{"compound": "monoclinic NaCdAlP₂", "space_group": "#10", "method": "an optimally tuned hybrid with spin-orbit coupling", "calculated energy band gap [eV]": 2.14}
{"compound": "monoclinic TiSi₂O₆", "space_group": "#12", "method": "HSE06", "calculated energy band gap [eV]": 5.02}
{"compound": "trigonal Cu₃Sn₂Sb₂", "space_group": "#164", "method": "r2SCAN", "calculated energy band gap [eV]": 0.00}
{"compound": "tetragonal Mg₂Cr₈Ir₄Pd₉Ag", "space_group": "#123", "method": "HSE06", "calculated energy band gap [eV]": 0.00}
{"compound": "trigonal La₃CuAl₂O₉", "space_group": "#165", "method": "HSE06", "calculated energy band gap [eV]": 2.42}
{"compound": "orthorhombic Zn₁₅In₂O₁₈", "space_group": "#38", "method": "HSE06", "calculated energy band gap [eV]": 1.94}
{"compound": "monoclinic Sb₁₀F₂₉", "space_group": "#8", "method": "HSE06", "calculated energy band gap [eV]": 3.28}
{"compound": "orthorhombic ZnGaPS", "space_group": "#31", "method": "HSE06", "calculated energy band gap [eV]": 2.76}
{"compound": "orthorhombic CuTcO₄", "space_group": "#63", "method": "HSE06", "calculated energy band gap [eV]": 1.02}
{"compound": "tetragonal VCo₂Bi", "space_group": "#139", "method": "r2SCAN", "calculated energy band gap [eV]": 0.00}
{"compound": "orthorhombic In₂Al₃P₅", "space_group": "#36", "method": "evGW0", "calculated energy band gap [eV]": 2.75}
{"compound": "ferberite (FeWO₄)", "space_group": "#13", "method": "HSE06", "calculated energy band gap [eV]": 2.06}
{"compound": "monoclinic Cs₄Na₃SrSbTe₃", "space_group": "#12", "method": "HSE06+D3", "calculated energy band gap [eV]": 2.16}
{"compound": "monoclinic V₂F₉", "space_group": "#14", "method": "HSE06", "calculated energy band gap [eV]": 4.03}
{"compound": "orthorhombic LiCdTeCl", "space_group": "#24", "method": "G0W0 with spin-orbit coupling", "calculated energy band gap [eV]": 3.58}
{"compound": "CsCl-type NiSi", "method": "r2SCAN", "calculated energy band gap [eV]": 0.00, "observed": "NiSi (Pnma): band gap 0 eV (a metal, no gap)"}
{"compound": "orthorhombic RaSiN₂", "space_group": "#64", "method": "HSE06", "calculated energy band gap [eV]": 3.90}
{"compound": "Li3Zn4SbS8", "space_group": "P-4", "method": "r2SCAN", "calculated energy band gap [eV]": 1.08}
{"compound": "rhombohedral Y₂Fe₉Al₈", "space_group": "#166", "method": "r2SCAN", "calculated energy band gap [eV]": 0.00}
{"compound": "tetragonal SnSi₉", "space_group": "#82", "method": "HSE06", "calculated energy band gap [eV]": 1.12}
{"compound": "tetragonal SrFeO₄", "space_group": "#141", "method": "HSE06", "calculated energy band gap [eV]": 3.25}
{"compound": "triclinic ZnGa₂TeS₃", "space_group": "#1", "system": "start: r²SCAN", "method": "GW (G0W0@r²SCAN)", "calculated energy band gap [eV]": 3.02}
{"compound": "hexagonal MnNiGe", "space_group": "#189", "method": "r2SCAN", "calculated energy band gap [eV]": 0.00}
{"compound": "Y2Te3", "space_group": "C2/m", "method": "HSE06", "calculated energy band gap [eV]": 1.37}